First-principles data

When Zr2CN (P-3m1) is calculated with LAK, the D(E) averaged from about 0.4 eV below to about 0.4 eV above EF is 0.218 states/eV per atom.
When CaMg2As2 (P-3m1) is calculated with DFT-PBE, the V/N is 23.7 Å3/atom. In experiments on CaMg2As2 (P-3m1), the volume is 23.26 Å³/atom (diffraction).
We ran DFT-HSE06 on α-NiS (P63/mmc) and found that its calculated Eg is 0.00 eV. In experiments on it, the band gap is 0.15 eV (hexagonal NiAs-type, low-temperature phase, single crystal, optical reflectivity).
We ran MACE-MPA-0 (machine-learned potential) on CdMnSeTe (P3m1) (remark: without LO-TO splitting) and found that its top zone-centre optical mode is 204 cm⁻¹.
We ran MACE-MPA-0 (machine-learned potential) on CoCuIn (P63/mmc) and found that its bulk elastic modulus is 122 GPa.
We ran LDA+SOC on AuAgGa2 (Fm-3m) (on the lattice of AuScGa2) and found that its D(E) averaged from about 0.2 eV below to about 0.2 eV above EF is 0.366 states/eV per atom and its average electron speed at the Fermi level is 10.96 10⁵ m/s.
We ran DFT (LDA) on SnGeO2 (Pnma) and found that its calculated Eg (direct) is 2.250 eV.
We ran GFN1-xTB (tight binding) on ordered InP0.6As0.4 (R3m) (at 1.5 GPa) and found that its V/N is 26.5 Å3/atom.
When SnMoSe4 (P-3m1) is calculated with DFT (LDA), the D(E) averaged from about 0.4 eV below to about 0.4 eV above EF is 0.296 states/eV per atom.
We ran DFT-r2SCAN on RbAlSiO4 (P63) (remark: doubtful: it includes the strain energy of another functional's geometry) and found that its formation enthalpy is -3.06 eV/atom.
We ran DFT-PBEsol on La2YScO6 (Amm2) (at 10 GPa) and found that its V/N is 13.8 Å3/atom.
When TiCoCu2 (Pmmm) is calculated with RPBE (remark: doubtful: it includes the strain energy of another functional's geometry), the formation enthalpy is 0.01 eV/atom.
When Ba2TiSnO6 (P4/mmm) (+2.4% biaxial strain in the (001) plane) is calculated with DFT-PBEsol, the V/N is 13.8 Å3/atom.
We ran DFT-PBEsol on hafnium silicate (Cmmm) and found that its reciprocal of the direction-averaged inverse hole effective mass is 1.646 m₀.
When ordered GaTe0.75Se0.25 (P-3m1) (P-3m1 order with 17% unlike pairs) is calculated with PBE+D3(BJ), the bulk elastic modulus is 27 GPa.
We ran RPBE on Ga2Al2As3Bi (Pm) (+1% uniaxial strain along [100]) and found that its V/N is 27.2 Å3/atom.